First-principles data

| compound | space group | system | measured | method | remark | result |
|---|---|---|---|---|---|---|
| ordered CdS0.5Se0.5 | #115 | -1% axial strain in the [001] direction | - | Stillinger-Weber (force field) | - | energy relative to the unstrained cell 0.629 meV/atom; uniaxial stress, positive in tension -0.764 GPa |
| MoSiC2 | #160 | - | - | r²SCAN | - | formation energy 0.22 eV/atom |
| sodium zinc antimonide | #129 | at a pressure of 1 GPa | NaZnSb (P4/nmm) at ambient pressure: volume 24.61 Å³/atom (diffraction) | optB86b-vdW | - | volume 23.6 Å³/atom |
| GaB2N2P | I-4m2 | +1.2% biaxial strain in the (001) plane | - | r²SCAN | - | hole mass (harmonic mean over directions) 0.353 m_e; energy relative to the unstrained cell 3.349 meV/atom; mean in-plane stress, positive in tension 4.743 GPa |
| PbZnSe2 | #115 | - | - | DFT-LDA | - | volume 28.5 Å³/atom |
| magnesite (MgCO3) | R-3c | -0.5% biaxial strain in the (0001) plane | unstrained MgCO3 (magnesite, R-3c): thermal conductivity 5.83 W/(m K) (polycrystal, 298 K), thermal conductivity 5.83 W/(m K), thermal conductivity 5.82 W/(m K) (298 K, natural) | PET-MAD-S 1.6+D3(BJ) (machine-learned potential) | - | mean lattice thermal conductivity at 300 K 18.78 W/(m K); lattice thermal conductivity across the c axis at 300 K 18.57 W/(m K); lattice thermal conductivity along the c axis at 300 K 19.21 W/(m K); mean lattice thermal conductivity at 300 K with a single isotope of each element 19.22 W/(m K) |
| ordered Ge0.25Si0.75 | #156 | - | - | PBEsol0 | - | calculated smallest direct gap 1.987 eV |
| cubic potassium bismuthide | - | at a pressure of 1.5 GPa | - | r²SCAN | doubtful | hole mass (harmonic mean over directions) 0.464 m_e |
| Cu | Fm-3m | -1.5% biaxial strain in the (001) plane | unstrained Cu (fcc, Fm-3m): resistivity 1.7 μΩ cm (298 K) | GGA-PBEsol | - | resistivity at 300 K 1.6 μΩ cm |
| γ-molybdenum monocarbide | - | - | MoC (hexagonal): resistivity 50 μΩ cm; MoC (phase not stated): electron–phonon coupling constant 0.67 | r²SCAN | - | resistivity from phonons at 300 K (in the basal plane) 7.832 μΩ cm; resistivity from phonons at 300 K (along c) 10.14 μΩ cm; electron-phonon coupling constant λ 0.182; electrons' mean free path at 300 K 22.61 nm |
| Heusler LiPd2Ge | - | -1% axial strain in the [001] direction | unstrained LiPd2Ge (Fm-3m): band gap 0 eV (a metal, no gap) | DFT-LDA | - | calculated band gap 0.00 eV |
| cubic zirconium trialuminide | - | - | ZrAl3 (I4/mmm): Poisson's ratio 0.19 (single crystal), Debye temperature 577 K (single crystal, 295 K, from elastic constants, ultrasonic velocities) | GGA-PBEsol | - | elastic constant C44 79.86 GPa; Poisson's ratio (Hill average) 0.232; longitudinal speed of sound in a polycrystal 6.939 km/s; transverse speed of sound in a polycrystal 4.098 km/s; elastic Debye temperature 527.3 K |